Simulation summary

| crystal | space group | system | theory | remark | result | measured |
|---|---|---|---|---|---|---|
| La2Mo4O15 | P21/c | -0.5% biaxial strain in the (001) plane | MACE-MPA-0 (machine-learned potential) | - | strain energy per atom 0.171 meV atom⁻¹; ⟨σ∥⟩ (tension positive) -0.338 GPa | - |
| MgMnTeO6 | P312, #149 | at 8 GPa | PBEsol+SOC | not the ground state | maximum atom-resolved spin moment 2.618 Bohr magnetons; largest magnitude of the atomic orbital moment μL 0.020 Bohr magnetons | - |
| TiAl2 | Cmmm | - | PET-OMat-S (machine-learned potential) | - | V/N 15.9 A^3/atom | volume = 16.09 Å³/atom (diffraction) |
| SiSb2Te4 | R3m, #160 | R3m order with 30% unlike pairs | PBEsol0 | - | theoretical energy gap 0.82 eV | - |
| TiF3Cl | Pm-3m, #221 | - | DFT (LDA) | doubtful: the run may have ended in a false, metastable or unconverged electronic or spin state | electronic DOS in a window of about ±0.2 eV centered on the Fermi energy 1.318 states/eV per atom | - |
| Mn2AlB2 MAB phase | Cmmm, #65 | +2.4% biaxial strain in the (001) plane, other dimensions held | r²SCAN+rVV10 | - | magnetic moment 0.84 μ_B/atom | - |
| La4Co2ZnCd2 | Pm | -1.5% biaxial strain in the (001) plane | WC | - | theoretical energy gap 0.00 eV | - |
| ZrTiSe4 | P2/m | -1% uniaxial strain along [010] | r²SCAN+D3(BJ) | - | electronic DOS in a window of about ±0.2 eV centered on the Fermi energy 0.092 states/eV per atom; strain energy per atom 0.861 meV atom⁻¹; σ_uniaxial (tensile > 0) -1.117 GPa | - |
| LuWO4 | Cmmm, #65 | on the lattice of ScWO4 | r²SCAN-L | - | electronic DOS in a window of about ±0.2 eV centered on the Fermi energy 0.251 states/eV per atom | - |
| Ta5Rh4Co | P4/mmm, #123 | - | DFT-r2SCAN | - | electronic DOS in a window of about ±0.2 eV centered on the Fermi energy 0.790 states/eV per atom | - |
| LuTl3 | Pm-3m | - | DFT-PBEsol | doubtful | electronic DOS in a window of about ±0.2 eV centered on the Fermi energy 0.458 states/eV per atom | - |
| Sr4Pb3O10 | I4/mmm, #139 | - | DFT-PBEsol | - | ΔHf -1.85 eV atom⁻¹ | - |
| ScAgCuAl | F-43m, #216 | - | DFT-HSE06 | - | theoretical energy gap 0.00 eV | - |
| permingeatite (Cu3SbSe4) | - | +2% uniaxial strain along [001] | DFT-r2SCAN | - | a 5.621 Å; c-axis lattice parameter 11.52 Å; density 5.733 g cm⁻³; mean nearest-neighbour distance 2.430 Å; shortest bond length from Se to its first coordination sphere 2.403 Å; d_max from Se to its first coordination shell 2.613 Å | unstrained Cu3SbSe4 (I-42m): density = 6 g/cm³ (298 K, pycnometric); unstrained Cu3SbSe4 (tetragonal, I-42m): a = 5.654, c = 11.256 Å |
| Hf2PdNi3Al2 | P3m1, #156 | -1.5% uniaxial strain along [11-20], other dimensions held | BEEF-vdW | - | electronic DOS in a window of about ±0.2 eV centered on the Fermi energy 0.594 states/eV per atom | - |
| YCuS2 | C2/m, #12 | - | DFT-r2SCAN | - | theoretical minimum direct band gap 1.742 eV | - |
| Mg2Mn2S3Te | R3m, #160 | on the lattice of Mg2Hg2S3Te | DFT-PBEsol | - | magnetic moment 1.25 μ_B/atom | - |
| Lu3NbO7 | Pnma, #62 | - | DFT-r2SCAN | - | hole eff. mass (directional harmonic avg.) 1.855 mₑ; G_VRH 83.39 GPa; aggregate Young's modulus Y (VRH) 210.8 GPa; Hill-averaged Poisson ratio 0.264; longitudinal wave velocity of the polycrystalline aggregate 5.471 km s⁻¹ | - |
| IrAg7 | Fm-3m | at 9 GPa | DFT-HSE06 | - | theoretical energy gap 0.00 eV | - |
| Zn3CuO | Pm-3m, #221 | - | PET-OMat-S (machine-learned potential) | - | lowest zone-center optical phonon frequency (negative if imaginary) -149.3 cm-1 | - |
| V5S4 | I4/m | +1.2% biaxial strain in the (100) plane | TASK | - | electronic DOS in a window of about ±0.2 eV centered on the Fermi energy 0.593 states/eV per atom | - |
| In3GaAl2As6 | Cm | +2.4% biaxial strain in the (001) plane, other dimensions held | r²SCANh | - | strong optical absorption onset E_onset at 10 μm⁻¹ 2.233 eV; optical reflectance for 589 nm light 33.76 %; n at 589 nm 3.738; extinction coefficient k at 589 nm 0.350; n at 193 nm 1.527; extinction coefficient k at 193 nm 2.730 | - |
| OsAsSe | P2_1/c, #14 | - | DFT-r2SCAN | - | conduction-band effective mass 1.27 mₑ | - |
| CsO2Cl | Cmcm, #63 | +1.5% biaxial strain in the (100) plane | DFT-r2SCAN | - | theoretical energy gap 2.87 eV | - |